- Sr2Ni4SiGe3 (Amm2): r2SCAN cell volume per atom 17.6 A^3/atom
- SnTe (R3m): r2SCAN cell volume per atom 32.8 A^3/atom; vs lab value: SnTe (Fm-3m): volume 31.55 Å³/atom (diffraction)
- Cd4Hg3S6Se (R3m): r2SCAN cell volume per atom 26.1 A^3/atom
- RbCdInBr₆ (P312): PBEsol+D3(BJ) (remark: doubtful: it relaxed to a cell whose proportions differ from the given one's by over 8%) cell volume per atom 33.2 A^3/atom
- Mg₅S₃SeTe (Imm2): r2SCAN cell volume per atom 25.3 A^3/atom
- zinc bromide (ZnBr₂) (P4₂/nmc): HSE06+D3(BJ) cell volume per atom 27.8 A^3/atom; vs lab value: ZnBr2 (I41/acd): volume 29.42 Å³/atom (diffraction)
- ramsdellite TiO2 (Pnma), at 20 GPa: r²SCAN+rVV10 cell volume per atom 8.7 A^3/atom; vs lab value: TiO2 (Pnma) at ambient pressure: volume 11.43 Å³/atom (diffraction)
- InAl₃SbAs₃ (P3m1), +1.5% isotropic strain within the (101̄0) plane: r²SCAN+SOC cell volume per atom 26.3 A^3/atom
- MoP2 (Fd-3m): PBEsol cell volume per atom 45.8 A^3/atom
- Cr₂AlB (P6₃/mmc): mBEEF cell volume per atom 11.1 A^3/atom
- NaKSe (F-43m): PET-OMat-S (machine-learned potential) cell volume per atom 33.2 A^3/atom; vs lab value: NaKSe (Pnma): volume 28.00 Å³/atom (diffraction)
- β-ErH2 (Fm-3m), -1% biaxial strain in the (110) plane: SevenNet-0 (machine-learned potential) cell volume per atom 11.1 A^3/atom; vs lab value: unstrained ErH2 (Fm-3m): volume 11.20 Å³/atom (diffraction)
- NiPdIn₄ (P4/mmm): PBEsol cell volume per atom 20.3 A^3/atom
- LuAgO (P4/nmm): HISS cell volume per atom 17.9 A^3/atom
- rock-salt GaN (Fm-3m): PBEsol cell volume per atom 9.4 A^3/atom; vs lab value: GaN (P63mc): volume 11.52 Å³/atom (diffraction)
- K₂PdS₂ (Immm): PET-OMAD-S (machine-learned potential) cell volume per atom 23.5 A^3/atom
- PtCd₃ (P4/mmm): PET-OMAD-S (machine-learned potential) cell volume per atom 18.6 A^3/atom
- Li₂Mg₂TlGaO₆ (C2), +1.5% isotropic strain within the (001) plane: PBEsol cell volume per atom 10.2 A^3/atom
- Ag2AuTlTiTe4 (P-42m): mBEEF cell volume per atom 32.7 A^3/atom
- Ir₃CuAl₄ (P4/mmm): SevenNet-0 (machine-learned potential) cell volume per atom 13.6 A^3/atom
- Cu₂CdSnSTe₃ (Cm): HSE06 cell volume per atom 28.0 A^3/atom
- V₄Pd (Fmmm): HSE06 cell volume per atom 13.4 A^3/atom
- NaLaBi₂O₆ (R3): PBEsol cell volume per atom 15.4 A^3/atom
- InGaSTe (P-3m1): BEEF-vdW cell volume per atom 30.9 A^3/atom
- PbTe (P63/mmc), +1.2% biaxial strain in the (11-20) plane: PBEsol cell volume per atom 34.3 A^3/atom; vs lab value: unstrained PbTe (Fm-3m): volume 33.36 Å³/atom (120 K, diffraction)
- Mg₅ZnO₆ (P4/mmm), pressure: 1.5 GPa: r2SCAN cell volume per atom 9.3 A^3/atom
- Ti₃Ga (Pm3̄n): r2SCAN cell volume per atom 16.2 A^3/atom; vs lab value: Ti3Ga (P63/mmc): volume 16.54 Å³/atom (diffraction)
- WAl (P1̄): PBEsol (remark: doubtful: it relaxed to a cell whose proportions differ from the given one's by over 8%) cell volume per atom 15.1 A^3/atom
- Au₃Ni (P6₃/mmc): r²SCAN+rVV10 cell volume per atom 15.6 A^3/atom
- InTi5 (P-6m2), at 10 GPa: LDA cell volume per atom 15.9 A^3/atom
- magnesium germanium nitride (MgGeN₂) (R3̄m), uniaxial strain ε = -1% along [112̄0]: PET-OMAD-S (machine-learned potential) cell volume per atom 9.4 A^3/atom
- discandium carbide (Sc₂C) (R3̄m): LDA cell volume per atom 16.7 A^3/atom